Calculated properties

| crystal | symmetry | system | method | remark | result | experimental value |
|---|---|---|---|---|---|---|
| baddeleyite-type HfO2 | - | under +1.5% shear between [010] and [001] | DD-RSH-CAM | - | computed smallest direct gap 6.794 eV | unstrained HfO2 (monoclinic, P21/c): smallest direct gap 5.61 eV (powder, 300 K, diffuse reflectance) |
| PdPtSe2O6 | P-1, triclinic | -2% strain applied along the [001] axis | B1WC | - | computed smallest direct gap 2.656 eV | - |
| C6H8N2O2 | P2_1/c, monoclinic | +2.4% biaxial strain parallel to (001), zero out-of-plane strain | HSE06+D3(BJ) | - | computed smallest direct gap 3.379 eV; hole mass (harmonic mean over directions) 3.216 m_e; energy relative to the unstrained cell 0.778 meV/atom; mean in-plane stress, positive in tension 0.562 GPa | - |
| ZnSeO4 | I4_1/a, tetragonal | - | PBE0 | - | computed smallest direct gap 5.345 eV | - |
| Sn3SiS4Se4 | P2/m, monoclinic | -0.75% isotropic strain within the (100) plane | r2SCAN+D3(BJ) | - | computed smallest direct gap 1.242 eV | - |
| scheelite-type BaMoO4 | I4_1/a, tetragonal | +3% biaxial strain parallel to (001), zero out-of-plane strain | B3PW91 | - | computed smallest direct gap 5.984 eV | BaMoO4 (I41/a): optical gap 4.43 eV (at an unstated temperature, by optical absorption, on a single crystal) |
| Cu2ZnSnS4 | I-4 | - | HSE | - | computed smallest direct gap 1.354 eV | - |
| C4H3BrN2 | P2_1/c, monoclinic | under an applied pressure of 2 GPa | DD-r2SCANH | - | computed smallest direct gap 5.621 eV | - |
| Rb2TeSeS4 | P1, triclinic | -1.2% strain applied along the [001] axis | HSE | - | computed smallest direct gap 2.102 eV; hole mass (harmonic mean over directions) 1.586 m_e; energy relative to the unstrained cell 0.148 meV/atom; uniaxial stress, positive in tension -0.135 GPa | - |
| AlSCl | R3m, rhombohedral | - | LDA | - | computed smallest direct gap 3.567 eV | - |
| Bi3GaS3Te3 | Pm, monoclinic | +1.2% isotropic strain within the (001) plane | evGW0@r2SCAN | - | computed smallest direct gap 1.288 eV; median energy of the optical transitions 3.595 eV | - |
| Li2GeTe3 | Imm2 | - | SCAN0 | doubtful | computed smallest direct gap 1.501 eV | - |